{"formula": "ZnKAs", "sg": "P6_3/mmc, hexagonal", "case": "on the lattice of RbZnAs", "xc": "r²SCANh", "computed VBM–CBM gap [eV]": 0.94}
{"formula": "NdAs2O4Cl", "sg": "P4/mmm, tetragonal", "xc": "HSE", "remark": "doubtful", "computed VBM–CBM gap [eV]": 1.10}
{"formula": "Ga2In4Te3Se3", "sg": "P3m1, trigonal", "case": "-2.4% biaxial strain in the (0001) plane", "xc": "HSE06+D3", "computed VBM–CBM gap [eV]": 1.37}
{"formula": "Ni7Nb", "sg": "Fm-3m, cubic", "xc": "TM", "computed VBM–CBM gap [eV]": 0.00}
{"formula": "Pd2Mn", "sg": "C2/m, monoclinic", "xc": "GGA-PBEsol", "computed VBM–CBM gap [eV]": 0.00}
{"formula": "SnPd2Lu2Li2Si", "sg": "R3m, rhombohedral", "xc": "LDA", "computed VBM–CBM gap [eV]": 0.43}
{"formula": "C10H6I2N2O4", "sg": "P-1", "xc": "HSE06+D3", "computed VBM–CBM gap [eV]": 2.19}
{"formula": "BiTl", "sg": "I4/m, tetragonal", "xc": "r²SCAN", "computed VBM–CBM gap [eV]": 0.00}
{"formula": "NbMoIr6", "sg": "P-6m2", "case": "+2.4% uniaxial strain along [1-100], other dimensions held", "xc": "GGA-PBEsol", "computed VBM–CBM gap [eV]": 0.00}
{"formula": "Ga3Al5As8", "sg": "Cm", "case": "+2.25% uniaxial strain along [001]", "xc": "HSE06@PBE", "computed VBM–CBM gap [eV]": 1.64}
{"formula": "Hf4Y3LaO14", "sg": "R-3m, rhombohedral", "case": "-1% biaxial strain in the (0001) plane", "xc": "LAK", "computed VBM–CBM gap [eV]": 4.41}
{"formula": "TaY2As3O", "sg": "Immm, orthorhombic", "xc": "r²SCAN", "computed VBM–CBM gap [eV]": 0.00}
{"formula": "HgCl2", "sg": "Pnma, orthorhombic", "case": "+4.5% biaxial strain in the (100) plane, other dimensions held", "measured": "unstrained HgCl2 (Pnma): optical gap 4.45 eV (300 K, optical absorption edge)", "xc": "rev-vdW-DF2", "computed VBM–CBM gap [eV]": 2.78}
{"formula": "FeTaSb", "sg": "P6_3mc, hexagonal", "case": "on the lattice of ZrFeSb", "measured": "unstrained FeTaSb (F-43m): band gap 0.53 eV (room-temperature FTIR reflectance)", "xc": "SCAN+rVV10", "computed VBM–CBM gap [eV]": 0.00}
{"formula": "C16H10HgN4O2", "sg": "P-1, triclinic", "xc": "rVV10", "computed VBM–CBM gap [eV]": 1.81}
{"formula": "KZr3O6", "sg": "Cm", "xc": "GGA-PBEsol", "computed VBM–CBM gap [eV]": 0.00}
{"formula": "orthorhombic MgSiN2", "measured": "band gap 5.6 eV (wurtzite-type superstructure, orthorhombic, powder, X-ray absorption and emission spectroscopy)", "xc": "LAK", "computed VBM–CBM gap [eV]": 5.20}
{"formula": "Mg2Ca6CN", "sg": "P4/mmm, tetragonal", "case": "at 0.5 GPa", "xc": "LDA", "computed VBM–CBM gap [eV]": 0.00}
{"formula": "CdSn2Pb2S5", "sg": "R3m, rhombohedral", "case": "on the lattice of Pb2Sn2ZnS5", "xc": "BEEF-vdW", "remark": "doubtful: so small a gap may close between the k-points", "computed VBM–CBM gap [eV]": 0.10}
{"formula": "TiZr2S4Se2", "sg": "P3m1, trigonal", "xc": "HSE06+D3", "computed VBM–CBM gap [eV]": 0.78}
{"formula": "GaBa3O4F", "sg": "I4/mcm, tetragonal", "xc": "HSE", "computed VBM–CBM gap [eV]": 5.69}
{"formula": "epsilon-TiO", "case": "+1.5% biaxial strain in the (0001) plane", "xc": "HSE03", "computed VBM–CBM gap [eV]": 0.00}
{"formula": "Tl2PtF6", "sg": "P-3m1, trigonal", "case": "-1.5% uniaxial strain along [1-100]", "xc": "HSE", "computed VBM–CBM gap [eV]": 3.82}
{"formula": "Ni14CoMn", "sg": "Amm2, orthorhombic", "case": "-2.4% uniaxial strain along [010]", "xc": "r²SCAN", "computed VBM–CBM gap [eV]": 0.00}
{"formula": "SnHgCu2S4", "sg": "Aem2, orthorhombic", "measured": "SnHgCu2S4 (I-42m): band gap 0.9 eV (powder, diffuse reflectance)", "xc": "HSE", "computed VBM–CBM gap [eV]": 0.00}
{"formula": "Mn2PdGaN", "sg": "P4/mmm, tetragonal", "xc": "GGA-PBEsol", "remark": "not the ground state", "computed VBM–CBM gap [eV]": 0.00}
{"formula": "Pb3MgSe4", "sg": "P-43m, cubic", "xc": "evGW0@r²SCAN", "computed VBM–CBM gap [eV]": 1.45}
{"formula": "SnPtSe4", "sg": "C2/m", "xc": "LDA", "computed VBM–CBM gap [eV]": 0.15}
{"formula": "PtCoO2", "sg": "R-3m", "case": "+3% uniaxial strain along [0001]", "measured": "unstrained PtCoO2 (delafossite 3R, R-3m): band gap 0 eV (metallic, no gap)", "xc": "GGA-PBEsol", "computed VBM–CBM gap [eV]": 0.00}
{"formula": "ZnCdMg2S4", "sg": "Cm, monoclinic", "case": "R3m order", "xc": "HSE", "computed VBM–CBM gap [eV]": 3.06}
{"formula": "C6H2Cl2Te4", "sg": "P21/c", "xc": "HSE06+D3(BJ)", "remark": "doubtful", "computed VBM–CBM gap [eV]": 0.55}
{"formula": "C12H4N4S3", "sg": "Pna2_1, orthorhombic", "case": "at 1.5 GPa", "xc": "r²SCAN-L", "computed VBM–CBM gap [eV]": 1.19}